Simulation summary

## antifluorite Mg2Ge [Fm-3m]
rev-vdW-DF2 results
E_f: -0.31 eV atom⁻¹
observed: formation enthalpy -115.2 kJ/mol (cubic, 298 K)

## EuZn2P2 [P-3m1]
revPBE+D3 results
E_f: -0.75 eV atom⁻¹

## perovskite RhLaO3, on the r2SCAN structure
CAM-B3LYP results
calculated band gap: 5.41 eV
observed: band gap 1.35 eV

## Rh2Y [Fd-3m]
HSE06 hybrid DFT results
mean atomic volume: 17.4 Å³/atom
observed: volume 17.29 Å³/atom (diffraction)

## LiN3 [C2/m]
vdW-DF2 results
E_f: -0.16 eV atom⁻¹
observed: formation enthalpy 2.6 kcal/mol, or 0.0282 eV/atom (298 K)

## EuLi2GeS4 [I-42m]
rev-vdW-DF2 results
mean atomic volume: 20.2 Å³/atom

## tetragonal FeTe
vdW-DF3-opt2 results
mean atomic volume: 21.0 Å³/atom
observed: FeTe (P63/mmc): volume 17.67 Å³/atom (diffraction)

## delafossite PdCoO2 [R-3m]
HSE06 hybrid DFT results
G (polycrystalline average): 106 GPa
isotropic modulus of elasticity E: 276 GPa
isotropic Poisson's ratio: 0.302
single-crystal elastic constant C11: 363 GPa
single-crystal elastic constant C12: 128 GPa
single-crystal elastic constant C13: 132 GPa

## C14 Laves phase Cr2Ti
B3LYP results
Ti spin moment: 0.22 Bohr magnetons
Cr spin moment: 1.43 Bohr magnetons

## C [Fd-3m]
vdW-DF-cx results
B_0: 440 GPa
observed: bulk modulus 420 GPa (diamond, single crystal)

## SnF4 [I4/mmm]
vdW-DF2 results
a: 4.192 Å
unit cell dimension c: 8.077 Å
observed: a = 4.048, c = 7.93 Å (SnF4 type)

## α-Al2O3 [R-3c]
r²SCAN+rVV10 results
a: 4.752 Å
unit cell dimension c: 12.972 Å
observed: a = 4.76, c = 12.95 Å (α)

## epsilon-FeSi [P213]
vdW-DF3-opt2 results
mean atomic volume: 10.9 Å³/atom

## α-Sn2Hg3K2S8
r²SCAN, corrected for spin-orbit coupling results
calculated band gap: 1.70 eV
observed: band gap 2.4 eV (α, orthorhombic)

## rock-salt CaS
r²SCAN0 results
frequency of the q = 0 transverse optical mode: 232 1/cm
observed: zone-centre TO phonon 229 cm⁻¹

## L12 In3Yb
vdW-DF-cx results
E_f: -0.42 eV atom⁻¹

## Cu6Sn5 [C2/c]
r²SCAN+D4 results
a: 10.935 Å
unit-cell edge length b: 7.242 Å
unit cell dimension c: 9.786 Å
angle between the a and c axes: 98.59 °
observed: a = 11.022, b = 7.282, c = 9.827 Å (on the paper's own axes)

## CoCO3 [R-3c]
DFT-LDA results
remark: in its own antiferromagnetic order
net magnetic moment μ: 0.00 Bohr magnetons per atom

## Pt2B [P63/mmc]
r²SCAN+D3 results
a: 2.912 Å
unit cell dimension c: 10.298 Å

## perovskite TaKO3
DFT (PBEsol) results
mean atomic volume: 12.7 Å³/atom
observed: volume 12.69 Å³/atom (298 K, diffraction)

## pyrite-type OsS2 [Pa-3]
revPBE results
E_f: -0.25 eV atom⁻¹
observed: formation enthalpy -34.9 kcal/mol (298 K)

## MgCu2SiS4 [Pmn2_1]
PBE+D3 results
E_f: -0.73 eV atom⁻¹

## Tl2O [R-3m]
optB86b-vdW results
a: 3.552 Å
unit cell dimension c: 38.149 Å
observed: a = 3.516, c = 37.67 Å (trigonal)

## ZnMn2O4 [I41/amd]
r²SCAN+U results
remark: with HSE06's ε∞
top Γ-point phonon frequency ν_max with the long-range dipole-dipole (LO-TO) correction: 727 1/cm